DFT results

crystal  symmetry  case  functional  remark  result  experiment
InPd3  #221  +1.2% biaxial strain in the (110) plane  DFT-PBEsol  -  density of states within about 0.2 eV of the Fermi level 0.833 states/eV per atom; mean Fermi velocity 3.488 10⁵ m/s; energy relative to the unstrained cell 3.132 meV/atom; mean in-plane stress, positive in tension 2.873 GPa  -
Zn2Ge2AsP2Sb  #1  -  PET-MAD-S 1.6 (machine-learned potential)  without LO-TO splitting  top optical phonon 349 cm-1  -
PbBa4Br10  #87  -  PBE0  -  calculated band gap 5.51 eV  -
Al5Ga2Sb7  #160  -  DFT-PBEsol  -  energy of formation -0.11 eV/atom  -
SbSeI  #62  +2.25% biaxial strain in the (001) plane  PET-MAD-S 1.6+D3(BJ) (machine-learned potential)  -  energy relative to the unstrained cell 3.443 meV/atom; mean in-plane stress, positive in tension 0.744 GPa  -
CrNbF6  #123  -  DFT (r2SCAN)  -  energy of formation -3.02 eV/atom  -
Ir5Pt3  I-4m2  -  DFT (r2SCAN)  -  density 21.89 g/cm³; mean distance to the nearest neighbour 2.724 Å; lattice constant a 3.881 Å; lattice constant c 15.58 Å; mean distance from the Ir site to its 12 nearest neighbours 2.745 Å  -
Pt3S4  #12  -  SCAN+rVV10  -  energy of formation -0.30 eV/atom  -
AuAlB4  #191  at 9 GPa  DFT-PBEsol  -  volume 9.0 Å³/atom  -
SnZr3NbO10  #160  -  MACE-MPA-0 (machine-learned potential)  -  shear modulus (Hill average) 73.25 GPa; Young's modulus (Hill average) 192.2 GPa; elastic constant C11 279.0 GPa; elastic constant C12 96.64 GPa; elastic constant C13 137.8 GPa; elastic constant C33 228.4 GPa  -
ordered Al0.5Ga0.5Se  #8  on the lattice of AlGaTe2  r²SCAN+D3(BJ)  -  hole mass (harmonic mean over directions) 0.725 m_e  -
InSbSeTe2  #5  -  DFT-PBEsol  -  mean distance from the In site to its 4 nearest neighbours 2.842 Å  -
CsOsBr6  R-3m  -  hybrid DFT (HSE06)  -  calculated band gap 1.31 eV  -
C10H4Cl2N4S4  #14  -  r²SCAN+D3(BJ)-ATM  -  volume 14.0 Å³/atom  volume 14.43 Å³/atom (293 K, diffraction)
Ga2In2SSe3  #6  -1.2% biaxial strain in the (001) plane  vdW-DF-C09  -  hole mass (harmonic mean over directions) 0.318 m_e  -
CoRhRu  #25  -  DFT-PBEsol  -  volume 12.5 Å³/atom  -
Pd3CoGeSi3  #6  -  DFT-PBEsol  -  density of states within about 0.2 eV of the Fermi level 0.270 states/eV per atom  -
Sn3In2Ag3  #166  -  DFT-PBEsol  -  density of states within about 0.2 eV of the Fermi level 0.333 states/eV per atom  -
CsHg2AlTe4  I222  -  TM  -  calculated band gap 1.24 eV  -
Mo5Nb3  #44  -  DFT (LDA)  -  density of states within about 0.2 eV of the Fermi level 0.521 states/eV per atom  -
TaCr2AlC2  P63/mmc  -  hybrid DFT (HSE06)  -  energy of formation -0.26 eV/atom  -
CsHTe  #11  at 1 GPa  PBEsol+D3(BJ)-ATM+SOC  -  volume 28.8 Å³/atom  -
Al3Pd4La2Si  #115  -  DFT (r2SCAN)  -  volume 19.4 Å³/atom  -
TlRhNbLi  #216  -  PET-OMat-S+D3(BJ) (machine-learned potential)  -  lowest optical phonon at the zone centre (negative if imaginary) 157.9 cm⁻¹  -